Simulation summary

alpha-Bi2SeO5, under uniaxial strain of +0.5% in the [001] direction by optB88-vdW -> hole effective mass m_h* harmonically averaged over directions 1.634 m0
F1 H6 P1 Si1, nanosheet by PW91 (remark: doubtful) -> E_vac − E_CBM 1.55 eV
hexagonal C2 Mo1 Ta1 (P-6m2, #187) by PET-OMat-S (machine-learned potential) (remark: without LO-TO splitting) -> maximum zone-center phonon frequency (no LO-TO splitting) 652 cm^-1
monoclinic ordered Ta0.25Nb0.75S2 (P2/m, #10) by GGA-PBE (remark: doubtful: it includes the strain energy of another functional's geometry) -> E_f -1.05 eV atom⁻¹
CuPt-ordered GaP0.5As0.5 by PET-OMAD-S (machine-learned potential) -> average volume per atom 21.4 Å^3/atom
NaCl-type SrO, at 4 GPa by r²SCAN -> average volume per atom 16.6 Å^3/atom; vs experiment: SrO (Fm-3m) at ambient pressure: volume 17.18 Å³/atom (diffraction)
tetragonal LaVO4, biaxially strained by +2% in the (100) plane by LDA -> average volume per atom 15.1 Å^3/atom; vs experiment: unstrained LaVO4 (P21/c): volume 13.91 Å³/atom (diffraction)
willemite-II Si3N4, under uniaxial strain of +1.6% in the [001] direction by PET-MAD-S 1.6+D3(BJ) (machine-learned potential) -> strain energy E_s 1.788 meV atom⁻¹, σ (uniaxial, tension positive) 3.854 GPa